Fe2Co5Zn (I4/mmm) by r2SCAN meta-GGA -> volume 11.4 Å³/atom
ordered Ba₀.₅Sr₀.₅CoO₃ (P6̄m2) by DFT (PBEsol) -> volume 12.3 Å³/atom
cubic SrSnO₃ by BLYP+D3(BJ) -> volume 14.0 Å³/atom; vs experiment: SrSnO3 (Pnma): volume 13.13 Å³/atom (diffraction)
C₃₂H₃₀O₈S₂ (P1̄), at p = 0.5 GPa by rVV10 -> volume 9.2 Å³/atom; vs experiment: C32H30O8S2 (P-1) at ambient pressure: volume 9.78 Å³/atom (100 K, diffraction)
Ti₃Fe₂Ag (P4/mmm) by DFT (PBEsol) -> volume 13.8 Å³/atom
Fr3RbCu4 (Pmmm) by HSE06 hybrid DFT -> volume 43.6 Å³/atom
Ba2PtNi3 (R-3m) by HSE06 hybrid DFT -> volume 18.7 Å³/atom
SbP₅ (Cm), -4.5% (001) biaxial strain by r²SCAN+D3(BJ) -> volume 19.2 Å³/atom